Simulation summary

* C₁₃H₁₄BN₃O (No. 1): r2SCAN+rVV10 atomic volume 10 A^3/atom; vs measured: volume = 10.20 Å³/atom (293 K, diffraction)
* Tl7Sb2 (Im-3m): r2SCAN+rVV10 atomic volume 30 A^3/atom
* Y₅BiS₄ (No. 12): r2SCAN atomic volume 23 A^3/atom
* TaNb₂Te₄Se₂ (No. 156): r2SCAN+rVV10 atomic volume 27 A^3/atom